K3Ta2AsSe11 (Cc): theory against experiment

Volume: calculated: r2SCAN meta-GGA 28.92 Å³/atom; rev-vdW-DF2 27.55 Å³/atom; revPBE+D3 26.27 Å³/atom; GGA-PBEsol 27.25 Å³/atom; revPBE 33.34 Å³/atom; optB88-vdW 27.99 Å³/atom; HSE06+D3 25.88 Å³/atom; optB86b-vdW 27.48 Å³/atom; DFT-LDA 25.52 Å³/atom; r2SCAN+D3 27.55 Å³/atom; GGA-PBE 30.1 Å³/atom; PBE0 29.63 Å³/atom; HSE06 hybrid DFT 29.69 Å³/atom; vdW-DF-cx 27.22 Å³/atom | lab: 27.78 Å³/atom (diffraction)